We ran derived from AMSET without the carriers' screening of phonons (r²SCAN's bands fitted to HSE06's, with spin-orbit coupling), and from the phonons' Boltzmann equation (r²SCAN+rVV10) on AgZn2GaSe2S2 in Cm and found that its figure of merit zT at 600 K and optimal electron doping, with κ_l scaled from its 300 K value is 0.236. When orthorhombic NiSc₂As in Amm2 is calculated with r2SCAN meta-GGA, the density is 5.26 g/cm^3, the energy relative to competing phases is 36 meV per atom, the cohesion energy is 4.89 eV atom⁻¹ and the density of states at the Fermi level is 0.44 per eV per atom. When CaNi4P2 in P42/mnm is calculated with r2SCAN meta-GGA, the density is 6.28 g/cm^3, the energy relative to competing phases is 17 meV per atom, the cohesion energy is 4.64 eV atom⁻¹ and the density of states at the Fermi level is 0.63 per eV per atom. Measurements on ZnTe (P63mc) find a band gap of 2.3 eV (nanostructure, micro-photoluminescence of single nanowires at room temperature). We ran HSE06 hybrid DFT on wurtzite ZnTe in P6₃mc and found that its computed VBM–CBM gap is 2.33 eV. We ran TASK on trigonal InGeO₃ in P3̄1m and found that its computed difference between the minimum direct gap and the fundamental gap with the TASK functional is 0.01 eV. When GaNbO4 in C2/m (temperature: 300, mass of: Ga, mass: 27.0) is calculated with Boltzmann equation in r²SCAN, with Ga's mass set to 27, the κ_l,avg (300 K, BTE, r2SCAN, mass of one element modified) is 10.29 W/m-K, the largest principal value of the r2SCAN BTE lattice thermal conductivity tensor at 300 K with the mass of one element artificially altered is 12.88 W/m-K, the smallest principal component of the lattice thermal conductivity tensor at 300 K from the Boltzmann transport equation with r²SCAN and a modified mass for one element is 8.13 W/m-K, the lattice thermal conductivity anisotropy κ_max/κ_min at 300 K with one element's mass changed (BTE, r2SCAN) is 1.58, the direction-averaged κ_L at 300 K without isotope scattering (r2SCAN phonon BTE, modified atomic mass for one element) is 10.29 W/m-K and the r²SCAN BTE mode-averaged phonon linewidth normalized by frequency at 300 K with mass substitution on one element is 2.42 %. When Sr2Rh4PtB4 in Fmmm is calculated with r2SCAN meta-GGA, the volume is 14.4 Å³/atom. When tetragonal Al₄GaCuSe₈ in P4̄2m is calculated with r2SCAN meta-GGA, the computed VBM–CBM gap is 1.29 eV. We ran r2SCAN meta-GGA on orthorhombic Pb₇GeO₁₆ in Immm (remark: without scattering by electrons) and found that its aa component of the lattice thermal conductivity tensor at 300 K (BTE with r2SCAN force constants) is 5.91 W/m-K, its lattice thermal conductivity along the b axis at 300 K (BTE, r2SCAN) is 5.79 W/m-K, its c-axis lattice thermal conductivity at 300 K from the Boltzmann transport equation with r2SCAN is 5.05 W/m-K, its direction-averaged phonon thermal conductivity of the isotopically pure crystal at 300 K from the Boltzmann transport equation with r2SCAN is 5.59 W/m-K and its κ_L along the highest-κ direction at 300 K (r2SCAN, BTE) is 5.91 W/m-K. We ran HSE06 hybrid DFT on monoclinic K₂CN₂ in C2/m and found that its computed VBM–CBM gap is 4.46 eV. When rhombohedral AuIrTh₂ in R3̄m is calculated with r2SCAN meta-GGA, the density is 13.22 g/cm^3, the energy relative to competing phases is 33 meV per atom, the cohesion energy is 6.51 eV atom⁻¹ and the density of states at the Fermi level is 0.69 per eV per atom. When pyrochlore In₂Mn₂O₇ is calculated with PBEsol+DMFT at 600 K with no U on the anions, the photon energy at α = 5 × 10⁴ cm⁻¹ for an insulator in DMFT is 2.0 eV, the DMFT-calculated linear absorption coefficient for 633 nm light is 3.6 per μm, the reflectivity at 633 nm (DMFT) is 29 %, the paramagnetic band gap in the DMFT optical calculation is 1.2 eV and the solar absorptance α_s of a 200 nm thick film (DMFT) is 40.9 %. We ran r2SCAN meta-GGA on cubic Ti₇ZrN₈ in Fm3̄m and found that its G is 190 GPa and its modulus of elasticity in tension is 468 GPa. We ran r²SCAN+rVV10 on the (10-12) surface of BaCa2P2 in P-3m1 and found that its surface energy σ is 0.73 J/m². We ran r2SCAN meta-GGA on rhombohedral Ni₃TiY₂ in R3̄m and found that its volume is 16.6 Å³/atom. Experiment gives GaNdO3 (Pnma) a band gap of 3.8 eV (single crystal). We ran r2SCAN meta-GGA on orthorhombic perovskite GaNdO₃ (remark: 4f levels left out) and found that its computed VBM–CBM gap is 4.57 eV. We ran Meep, on r²SCAN with the gap of G0W0 from r²SCAN on Y3RhO6 in R-3 (gap: G0W0, wavelength: 193, period: 100, width: 30, height: 150) and found that its extinction ratio of the wire grid at 193 nm is 40.9 dB and its optical transmission through the wire-grid polarizer (WGP) at 193 nm is 18 %. When tetragonal In₂GeTe in I4̄2d is calculated with r2SCAN meta-GGA, the computed VBM–CBM gap is 0.17 eV. We ran r²SCAN+rVV10 on tetragonal GdRbS₄ in P4/nbm and found that its volume is 24.3 Å³/atom. When monoclinic NiMo₉Si₆ in Cm is calculated with r²SCAN+rVV10, the density is 8.13 g/cm^3, the energy relative to competing phases is 77 meV per atom, the cohesion energy is 5.85 eV atom⁻¹ and the density of states at the Fermi level is 0.71 per eV per atom. We ran r2SCAN meta-GGA on monoclinic Pt₈LaAs₂ in C2/m (remark: with spin-orbit coupling) and found that its energy relative to competing phases is 57 meV per atom. We ran PBEsol, with HSE06's band energies on MgCd2S3 in Cmc21 and found that its acoustic phonon contribution to electron resistivity (to the nearest 5%) is 5 %, its electron momentum relaxation time is 35 fs, its electron mobility μ_e along the most favorable axis, from full electron–phonon matrix elements is 270 cm2/V·s, its magnitude of the Seebeck coefficient at an electron concentration of 10¹⁸ cm⁻³ in that model is 260 μV/K, its electron density-of-states effective mass (HSE06) is 0.22 mₑ and its acoustic-phonon contribution to the hole resistivity, to the nearest 5% is 15 %. When Hf3Zr9O4 in R32 is calculated with Eliashberg theory (on r²SCAN's linear response, with PBEsol's spin-orbit correction), the electronic heat capacity coefficient calculated with r2SCAN, after any correction for spin-orbit interaction is 14.37 mJ/(mol K²), the r2SCAN superconducting critical temperature from the anisotropic Eliashberg equations with any spin–orbit coupling (SOC) correction applied is 0.0 K, the electron-phonon coupling strength is 0.24, the superconducting critical temperature T_c from the isotropic Eliashberg equations is 0.0 K, the λ⟨ω²⟩ (r2SCAN, with any SOC correction) is 117 meV² and the r2SCAN logarithmically averaged phonon energy ħω_log, with the spin-orbit coupling correction if any is 16.8 meV. We ran r2SCAN meta-GGA on a (131)-oriented orthorhombic ZrGe₂ surface in Cmcm and found that its WF is 4.31 eV. We ran r²SCAN+rVV10 on orthorhombic SnBaS₃ in Pnma and found that its G is 30 GPa and its modulus of elasticity in tension is 76 GPa. We ran r²SCAN+rVV10 on triclinic ZnCu₂SiTeS₃ in P1 and found that its density is 4.70 g/cm^3, its energy relative to competing phases is 46 meV per atom and its cohesion energy is 3.83 eV atom⁻¹. We ran HSE06 hybrid DFT on tetragonal SnCaF₄ in P4/mmm and found that its formation energy is -3.10 eV atom⁻¹. We ran a model fitted to full electron-phonon transport (PBEsol, on bands fitted to HSE06's, with spin-orbit coupling) on trigonal MgLiNaS₂ in P3m1 and found that its maximum p-type power factor (direction-averaged, from a model fitted to full matrix elements) is 2.4 μW/(cm K²). When rhombohedral VY₃O₆ in R3̄ is calculated with r2SCAN meta-GGA (remark: the magnetic order is undecided), the total magnetic moment per atom is 0.20 μB per atom. We ran r2SCAN meta-GGA on rhombohedral AlTbH₆ in R3̄m (remark: 4f moments left out) and found that its total magnetic moment per atom is 0.00 μB per atom. When Cs2HgInBr6 in Fm-3m is calculated with r²SCAN+rVV10, the majority-minus-minority spin polarisation of the current is 0.00 %, the rms Fermi velocity is 8.86 10⁵ m/s, the smallest principal plasma frequency is 2.63 eV, the resistivity–mean free path product is 65.0 10⁻¹⁶ Ω m², the minimum ρλ over the transport axes is 65.0 10⁻¹⁶ Ω m² and the (ρλ)_max (worst axis) is 65.0 10⁻¹⁶ Ω m². When a (103)-oriented tetragonal Zn₄Ag₅Mg surface in P4/mmm is calculated with r2SCAN meta-GGA, the surface energy σ is 1.06 J/m².